First-principles data

Task: estimate the WC result for sulvanite-type Cu3TaS4 (space group P-43m).
Answer: calculated VBM–CBM gap 1.88 eV
When it is measured, the band gap is 2.75 eV (powder, optical measurement).

Task: estimate the AM05 result for CaMgAsI (space group Pmm2).
Answer: me* 0.21 mₑ

Task: estimate the DFT-PBE result for a sheet of GeBi2Te4 (+0.8% uniaxial strain in its plane, at right angles to a shortest lattice vector).
Answer: mean NN distance 3.048 Å, thickness excluding van der Waals radii 11.03 Å, minimum first-shell coordination distance d_min of Ge 3.024 Å, maximum first-shell bond length around germanium 3.032 Å and in-plane strain perpendicular to the loading direction -0.174 %

Q: What does DFT-r2SCAN give for Pb2HfZrO6 (space group P4mm)?
A: The orientationally averaged effective hole mass (harmonic average) is 0.600 mₑ.

Task: estimate the PET-OMAD-S+D3(BJ) (machine-learned potential) result for Cs2Au2I3Cl3 (space group Fmm2) (-1.2% uniaxial strain along [001]).
Answer: atomic volume 32.0 Å³/atom

Q: What does MACE-MPA-0 (machine-learned potential) give for RhCoAs (space group Pnma) (+3.6% uniaxial strain along [010])?
A: The atomic volume is 13.3 Å³/atom.
Experimentally, unstrained RhCoAs (Pnma) has a volume of 12.99 Å³/atom (diffraction).

Task: estimate the GFN1-xTB (tight binding) result for InAlPAs (space group P3m1) (+0.5% biaxial strain parallel to (0001)) (remark: without LO-TO splitting).
Answer: maximum zone-center phonon frequency (no LO-TO splitting) 407 cm⁻¹

Task: estimate the PET-OMat-S (machine-learned potential) result for a two-dimensional structure of iron telluride (remark: without LO-TO splitting).
Answer: maximum zone-center phonon frequency (no LO-TO splitting) 274 cm⁻¹

Task: estimate the PET-OMAD-S (machine-learned potential) result for GeSi2O6 (space group C2) (+0.8% biaxial strain in the (100) plane).
Answer: atomic volume 13.3 Å³/atom

Task: estimate the DFT-PBEsol result for IrCuAl2 (space group P4/mmm) (at 2 GPa).
Answer: relative change in volume ΔV/V0 -1.081 %

Task: estimate the DFT (LDA) result for D022 tantalum trialuminide.
Answer: DOS near EF (about ±0.2 eV) 0.148 states/eV per atom and average Fermi velocity 3.432 10⁵ m/s

Q: What does DFT-PBEsol give for TiMoN2 (space group P-6m2) (uniaxially strained by -2.4% along [1-100])?
A: The calculated VBM–CBM gap is 0.00 eV.